HSE12s run on Zr2NbCN (C2) finished: cell volume per atom = 14 Å3/atom
r2SCAN+D3(BJ)-ATM+SOC run on intermetallic LiAg (R-3m, #166) finished: cell volume per atom = 16 Å3/atom; vs lab value: LiAg (Pm-3m): volume 15.90 Å³/atom (diffraction)
HSE06 run on Rb2Ba2AsSb (P4mm) finished: cell volume per atom = 48 Å3/atom
HSE06 run on WTi3C4 (I4/mmm) finished: cell volume per atom = 10 Å3/atom